DFT results

Calculations on ordered Sc0.5Ga0.5N in #166 (-2% strain applied along the [0001] axis) with PBEsol yield a calculated minimum vertical band gap of 2.880 eV.
Calculations on AlCl2I in #12 (cell parameters taken from GaCl2I) with r2SCAN+D3(BJ) yield a calculated minimum vertical band gap of 4.534 eV.
With DD-r2SCANH, we obtain for beta-Al2TiO5 in Cmcm (+1.5% biaxial strain in the (100) plane, other dimensions held) a calculated minimum vertical band gap of 6.136 eV.
Calculations on Sr2SnO4 in #55 (cell parameters taken from Ca2SnO4) with HSE06 yield a calculated minimum vertical band gap of 4.828 eV. As measured, unstrained Sr2SnO4 (Cmce) has an optical gap of 4.6 eV (roughly, at an unstated temperature, by optical absorption).
With PBEsol, we obtain for CdMg3SeTe3 in #160 (P = 2 GPa) a calculated minimum vertical band gap of 1.285 eV.
Calculations on TaNO in #12 (-1.5% strain applied along the [001] axis) with HISS+SOC yield a calculated minimum vertical band gap of 4.248 eV. As measured, unstrained TaNO (C2/m) has a smallest direct gap of 2.59 eV (powder, optical).
With evGW0@PBEsol, we obtain for Cs3SbTe3 in #160 a calculated minimum vertical band gap of 2.431 eV.
Calculations on AlB2P3 in #156 with PBE0-1/3 yield a calculated minimum vertical band gap of 3.482 eV.
Calculations on In2Se5 in #87 with LDA yield a calculated minimum vertical band gap of 1.372 eV.
With PBEsol, we obtain for Rb2NaTcO4 in #82 a calculated minimum vertical band gap of 0.831 eV.
Calculations on Ca2BN2Cl in #166 with PBE0 yield a calculated minimum vertical band gap of 5.250 eV. Measurements on Ca2BN2Cl (Pnma) find a band gap of 3.99 eV (powder, diffuse reflectance).
With GW (G₀W₀@r2SCAN), we obtain for ordered Ge0.5Si0.5O2 in #109 ([110] axis strained by +2%, remaining dimensions unchanged) a calculated minimum vertical band gap of 5.825 eV.
With M08-SO, we obtain for CdGa4P4Se in #160 (cell parameters taken from CdGa4As4Se) a calculated minimum vertical band gap of 3.252 eV.
With HSE06, we obtain for TiSi3O8 in #65 a calculated minimum vertical band gap of 3.589 eV.
With HSEsol, we obtain for Ti2Rh2AsP in #115 a calculated minimum vertical band gap of 1.616 eV.
With SCAN, we obtain for KBiS2 in #164 a calculated minimum vertical band gap of 1.883 eV. Experiment gives KBiS2 (alloy, Fm-3m) a band gap of 1.23 eV (diffuse reflectance).
Calculations on SnBr2I2 in #15 (P = 3 GPa) with revPBE0 yield a calculated minimum vertical band gap of 3.480 eV.
Calculations on ZrRuTe in #216 with r2SCAN yield a calculated minimum vertical band gap of 1.464 eV.
Calculations on CaSe in R3m (on the lattice of SrSe) with evGW0@r2SCAN yield a calculated minimum vertical band gap of 3.691 eV. Measurements on unstrained CaSe (NaCl structure, Fm-3m) find a smallest direct gap of 4.9 eV (2 K, at X).
With sX-LDA, we obtain for CuIn2PSe2 in #119 (P = 8 GPa) a calculated minimum vertical band gap of 1.201 eV.
Calculations on Cu2ZnZrSe4 in I-42m with GLLB-SC yield a calculated minimum vertical band gap of 1.951 eV.
Calculations on Ca2SbH in #129 with HSE12 yield a calculated minimum vertical band gap of 2.019 eV.
With optB88-vdW, we obtain for Pb3CdSe3Te in R3m a calculated minimum vertical band gap of 0.741 eV.
Calculations on GaAl2P3 in P3m1 (-1.2% biaxial strain in the (0001) plane) with WC yield a calculated minimum vertical band gap of 2.216 eV.
Calculations on wurtzite CdSe in P63mc (+1.5% uniaxial strain along [11-20]) with TPSSh yield a calculated minimum vertical band gap of 1.368 eV. Measurements on unstrained CdSe (P63mc) find a band gap of 1.7 eV (300 K).
With BEEF-vdW, we obtain for Mg2HgZnS4 in #115 a calculated minimum vertical band gap of 1.648 eV.
With mTASK, we obtain for Rb2K2BeAsP in #160 (-2% strain applied along the [11-20] axis) a calculated minimum vertical band gap of 3.861 eV.
With HSE06, we obtain for AgGaSe2 in #166 (cell parameters taken from AgAlSe2) a calculated minimum vertical band gap of 1.207 eV. In experiments on unstrained AgGaSe2 (chalcopyrite, I-42d), the band gap is 1.83 eV (300 K).
With r2SCANh+SOC, we obtain for HgSiF6 in R-3 (on the lattice of HgGeF6) a calculated minimum vertical band gap of 4.959 eV.
With B1WC, we obtain for ordered AlP0.625Sb0.375 in #6 (biaxially strained by +2.25% in the (010) plane) a calculated minimum vertical band gap of 1.241 eV.
Calculations on CaO2 in C2/c (+2% uniaxial strain along [010]) with HSE06 yield a calculated minimum vertical band gap of 5.339 eV.
Calculations on La4Se3SCl4 in #6 with HSE06 yield a calculated minimum vertical band gap of 2.212 eV.